TiSiGe (Fdd2, orthorhombic), uniaxially strained by +1% along [100] by LDA => cell volume per atom 14.4 Å³/atom
FeRhMnHf (P-42m, tetragonal) by PET-OMat-S (machine-learned potential) => cell volume per atom 14.7 Å³/atom
Ba4Sr6CoPd (Pmmm) by MACE-MPA-0 (machine-learned potential) => cell volume per atom 49.1 Å³/atom
ZnMgCo4Hf2 (Amm2, orthorhombic) by PET-OMat-S (machine-learned potential) => cell volume per atom 14.0 Å³/atom
calcite-type aluminum orthoborate by MACE-MPA-0 (machine-learned potential) => cell volume per atom 8.2 Å³/atom; vs expt.: volume 7.91 Å³/atom (diffraction)
sodium antimonate (Cmcm, orthorhombic), uniaxially strained by -2% along [010] by r²SCAN => cell volume per atom 11.3 Å³/atom; vs expt.: unstrained NaSbO3 (R-3): volume 12.92 Å³/atom (diffraction)
HgRb2Cs2Sb2 (R-3m, rhombohedral), biaxially strained by -1% in the (0001) plane by PET-MAD-S 1.6 (machine-learned potential) => cell volume per atom 51.7 Å³/atom
Cr2VTiN4 (Pmmm, orthorhombic), at 2 gigapascals by r²SCAN => cell volume per atom 9.1 Å³/atom
Li3YAs2 (P-3m1) by PBEsol => cell volume per atom 17.0 Å³/atom
SnGeO4 (Cmmm) by SCAN => cell volume per atom 10.7 Å³/atom
SnPbTe2 (P2/m, monoclinic) by PBEsol => cell volume per atom 32.0 Å³/atom
Ag2CuIn (P3m1), at 16 GPa by SCAN => cell volume per atom 15.2 Å³/atom
C14 TiCr2 (P63/mmc), -1% biaxial strain in the (0001) plane by PET-OMat-S (machine-learned potential) => cell volume per atom 13.3 Å³/atom; vs expt.: unstrained TiCr2 (P63/mmc): volume 14.05 Å³/atom (diffraction)
Fe2Ti2Zr2As3 (P1, triclinic) by SevenNet-l3i5 (machine-learned potential) => cell volume per atom 15.8 Å³/atom
V6PtAl (Pm-3) by r²SCAN => cell volume per atom 13.7 Å³/atom
C14H12Cl6Si2 (P-1, triclinic), biaxially strained by +1.5% in the (001) plane by rVV10 => cell volume per atom 13.2 Å³/atom; vs expt.: unstrained C14H12Cl6Si2 (P-1): volume 13.78 Å³/atom (293 K, diffraction)
V2WTaS8 (P3m1, trigonal) by HSE06+D3(BJ) => cell volume per atom 17.0 Å³/atom
PtZr3Hf3Sb2 (P-62m, hexagonal), biaxially strained by +1% in the (11-20) plane by PBEsol => cell volume per atom 21.2 Å³/atom
Sr2Ba2Se3Te (Pmmm, orthorhombic), biaxially strained by -1% in the (001) plane by SevenNet-0 (machine-learned potential) => cell volume per atom 35.6 Å³/atom
PbGe3C2 (P3m1, trigonal), biaxially strained by -0.75% in the (11-20) plane by MS0 => cell volume per atom 17.5 Å³/atom
Al2Ni2TaGe (I4/mmm, tetragonal) by PET-OMat-S (machine-learned potential) => cell volume per atom 13.6 Å³/atom
GaFeMn2 (P4/mmm, tetragonal) by PBEsol => cell volume per atom 11.6 Å³/atom
ZrIrGa5 (P4/mmm), +1% biaxial strain in the (001) plane by MACE-MPA-0 (machine-learned potential) => cell volume per atom 17.5 Å³/atom
AuInSn (P4mm), at 4 GPa by r²SCAN => cell volume per atom 21.9 Å³/atom
Ag2Sr2SeTeF2 (P4mm, tetragonal) by PBEsol => cell volume per atom 20.6 Å³/atom
W4AuGeC2 (P-6m2) by LDA => cell volume per atom 13.3 Å³/atom
CoLiNa2H6 (Fm-3m, cubic) by HSE06 => cell volume per atom 8.6 Å³/atom
RhHfP (Pnma, orthorhombic), biaxially strained by +3% in the (001) plane by HSE03 => cell volume per atom 15.5 Å³/atom
IrTa2O6 (P-3m1, trigonal) by HSE06 => cell volume per atom 10.3 Å³/atom
In7P2As4Sb (R3m, rhombohedral), at 4 gigapascals by PET-OMAD-S+D3(BJ) (machine-learned potential) => cell volume per atom 25.8 Å³/atom
Ta2NiSe6 (C2/m, monoclinic) by r2SCAN+rVV10 => cell volume per atom 21.8 Å³/atom
In6AlSb7 (R3m), +0.75% uniaxial strain along [1-100] by BEEF-vdW => cell volume per atom 36.5 Å³/atom